According to WC, CaCdAsI (Pmm2) (on the lattice of CaMgAsI) has an effective mass of electrons of 0.20 m_0. At the DFT (LDA) level, tetragonal germania (remark: without LO-TO splitting) shows a highest-frequency Γ mode without LO–TO splitting of 852 cm-1. In the lab, it shows a highest zone-centre phonon of 870 cm⁻¹ (rutile, single crystal, nonpolarized backscattering Raman). At the SevenNet-l3i5 (machine-learned potential) level, Mg3InGaO6 (R3m) shows a cell volume per atom of 12.2 Å3/atom. According to PBE+D3(BJ), As₂Sb₂SeTe₅ (Pm) has a cell length a of 7.123 Å, a b lattice parameter of 4.118 Å, a c-axis length of 9.958 Å, a mass density of 6.490 g/cm^3, an average nearest-neighbor distance ⟨dNN⟩ of 2.850 Å and a lattice parameter β (conventional cell) of 103.4 degrees. At the rigid-ion Morse (force field) level, O₈SiSn₃ (Immm) (+2.25% (001) biaxial strain) shows a cell volume per atom of 11.4 Å3/atom. At the PET-OMat-S+D3(BJ) (machine-learned potential) level, MgMnSe₂ (Cm) shows a min. optical phonon freq. at Γ (imag. as negative) of 43.92 cm-1. At the DFT (r2SCAN) level, NbO₈TiW₂ (Pmmm) shows a longest W–neighbour distance in the first coordination sphere of 2.055 Å. At the DFT-PBEsol level, GeMoS₈Y₂ (I4̄m2) shows a cell volume per atom of 24.2 Å3/atom. At the DFT-PBEsol level, CSi₅ (I4̄m2) shows a density of states N(E) averaged over approximately EF ± 0.2 eV of 0.065 states/eV per atom. At the PET-OMat-S (machine-learned potential) level, B2NP (P3m1) shows a c44 of 163.1 GPa, a ν (Hill average) of 0.167, a Vickers hardness (empirical model) of 27.12 GPa, a longitudinal wave speed cL in a polycrystal of 11.96 km/s, an aggregate shear-wave velocity VS of 7.563 km/s and a Debye temperature from elastic constants of 1200 K. According to DFT (LDA), silicon (Si) (Cmcm) (remark: doubtful: the k-mesh, or the interpolation on it, may be too coarse) has a density of states N(E) averaged over approximately EF ± 0.4 eV of 0.371 states/eV per atom. At the DFT (r2SCAN) level, manganese (Mn) (Im3̄m) (remark: doubtful: it includes the strain energy of another functional's geometry) shows an energy per atom referenced to the P4132 structure of 62.75 meV atom⁻¹.